Calculated properties

[vdW-DF-cx] tetragonal SnAlZn2Ba in I4mm: N(E) within ~0.2 eV of EF = 0.347 states/eV per atom
[PET-MAD-S 1.6 (machine-learned potential)] Ge5Si in I-4m2, +1.6% biaxial strain in the (001) plane: volume per atom = 22.8 Å3/atom
[r²SCAN] orthorhombic Pt2V in Cmcm: N(E) within ~0.2 eV of EF = 0.878 states/eV per atom
[PET-OMat-S (machine-learned potential)] CaNiSn in P4/nmm: shear modulus (VRH average) = 23.73 GPa, VRH-averaged elastic modulus E = 62.03 GPa, elastic stiffness coefficient c11 = 104.2 GPa, elastic stiffness coefficient c12 = 24.90 GPa, elastic stiffness coefficient c13 = 36.47 GPa, elastic stiffness coefficient c33 = 79.49 GPa
[WC] monoclinic Al2RbKS4 in Pm: volume per atom = 30.3 Å3/atom
[PET-MAD-S 1.6 (machine-learned potential)] ScAlN2 in Pmc21 (remark: doubtful: it relaxed to a cell whose proportions differ from the given one's by over 8%): mean κ_lat (T = 300 K) = 47.95 W m⁻¹ K⁻¹, mean phonon thermal conductivity κph at 300 K, excluding phonon-isotope scattering = 47.97 W m⁻¹ K⁻¹
[r²SCAN] trigonal Zr2N2Se in P-3m1: ΔEf = -1.92 eV per atom
[optB86b-vdW] tetragonal In3ZnBa in I-4m2: ΔEf = -0.35 eV per atom
[HSE] wurtzite GaN, +6.75% shear strain between [1-100] and [11-20] (remark: without LO-TO splitting): highest optical phonon frequency at Γ = 708 cm^-1 [lab value: unstrained GaN (P63mc): highest zone-centre phonon = 692 cm⁻¹ (300 K, inelastic x-ray scattering)]
[r²SCAN] tetragonal HfGe2SiO8 in I-4m2 (remark: without LO-TO splitting): highest optical phonon frequency at Γ = 996 cm^-1
[r²SCAN] TaTiAu8 in Cmmm: calculated Eg = 0.00 eV
[HSE] Sn6STe5 in P-3m1, -3% biaxial strain in the (10-10) plane: volume per atom = 29.6 Å3/atom
[LDA] rhombohedral PtIr3Nd2 in R-3m: N(E) within ~0.4 eV of EF = 3.072 states/eV per atom, DOS spin polarization near EF = 81.14 %, max. atomic spin moment ms = 3.174 μB
[r2SCAN+SOC] orthorhombic Ti2Hf2N3 in Imm2 (remark: doubtful: the average over energy may be far from the value at the Fermi level itself, and can even change the other way): N(E) within ~0.2 eV of EF = 0.400 states/eV per atom
[HSE] trigonal Ta2Si in P-3m1, -3% biaxial strain in the (10-10) plane: N(E) within ~0.2 eV of EF = 0.277 states/eV per atom, average vF = 6.178 10⁵ m/s, E_strain = 14.78 meV/atom, mean in-plane stress (negative in compression) = -5.198 GPa
[MACE-MPA-0 (machine-learned potential)] monoclinic Sn3Pb3SeS5 in Cm, -1.5% biaxial strain in the (100) plane: lowest ω_opt(Γ) (< 0 if imaginary) = 37.19 cm^-1
[HSE] hexagonal VLiTe2 in P6_3/mmc: lowest ω_opt(Γ) (< 0 if imaginary) = 35.83 cm^-1
[r²SCAN] monoclinic ZrSnNa2Se4 in P2/m: average nearest-neighbor distance around Se (CN = 6) = 2.928 Å
[GGA-PBEsol] tetragonal ZnRu2Sc3 in P4/mmm: (ρλ)_ab = 8.652 10⁻¹⁶ Ω m², out-of-plane (c-axis) ρλ product = 9.606 10⁻¹⁶ Ω m², VRH Poisson's ratio = 0.313, longitudinal wave speed cL in a polycrystal = 5.270 km s⁻¹, transverse sound velocity vt of the polycrystalline aggregate = 2.748 km s⁻¹, elastic-constant Debye temperature TD = 358.6 K
[HSE] orthorhombic AgPtMg2 in Cmmm: shear modulus (VRH average) = 32.46 GPa, VRH-averaged elastic modulus E = 87.38 GPa, VRH Poisson's ratio = 0.346, longitudinal wave speed cL in a polycrystal = 3.976 km s⁻¹, transverse sound velocity vt of the polycrystalline aggregate = 1.928 km s⁻¹, elastic-constant Debye temperature TD = 252.3 K
[rVV10] rhombohedral VS2 in R-3m, -0.8% biaxial strain in the (0001) plane: N(E) within ~0.2 eV of EF = 0.611 states/eV per atom, average vF = 3.211 10⁵ m/s, DOS spin polarization near EF = 3.19 %, max. atomic spin moment ms = 0.425 μB, E_strain = 3.124 meV/atom, mean in-plane stress (negative in compression) = -2.044 GPa
[LAK] GePb2Si2C4Sn in P1, -0.5% uniaxial strain along [001]: calculated Eg = 1.02 eV
[GGA-PBEsol] rhombohedral HgGeF6 in R-3: CBM effective mass = 0.54 mₑ
[vdW-DF2] hexagonal AlGaSe2 in P-6m2, on the lattice of GaAlTe2: lowest ω_opt(Γ) (< 0 if imaginary) = 11.15 cm^-1
[r²SCAN] orthorhombic La2S3 in Fddd: static εr = 15.0 [lab value: La2S3 (phase not stated): static permittivity = 19.6 (at 1 kHz)]
[r2SCAN+SOC] monoclinic Al2La2TeSe3 in Pm: CBM effective mass = 0.77 mₑ
[r²SCAN] tetragonal ScY2MgAs in P4/mmm: lowest ω_opt(Γ) (< 0 if imaginary) = 75.65 cm^-1
[r²SCAN] chalcopyrite GaCuTe2: volume per atom = 27.3 Å3/atom
[GGA-PBEsol] tetragonal B7N5As2 in I-4m2: volume per atom = 7.8 Å3/atom
[HSE] tetragonal Ca3SrS4 in P4/mmm, +1.5% uniaxial strain along [110], other dimensions held: calculated smallest valence-to-conduction band gap at the same k-point = 3.446 eV, E_strain = 2.010 meV/atom, stress along the uniaxial loading direction (positive for tension) = 1.714 GPa
[HSE] orthorhombic SnGeSi6 in Pmm2, +4.5% shear strain between [010] and [001]: mean nearest-neighbor separation = 2.384 Å, minimum distance from Ge to its nearest neighbors = 2.392 Å, largest Ge–ligand distance in the first coordination shell = 2.441 Å
[TASK] Ba3Br5Cl in Amm2 (remark: doubtful): hole eff. mass (directional harmonic avg.) = 1.467 mₑ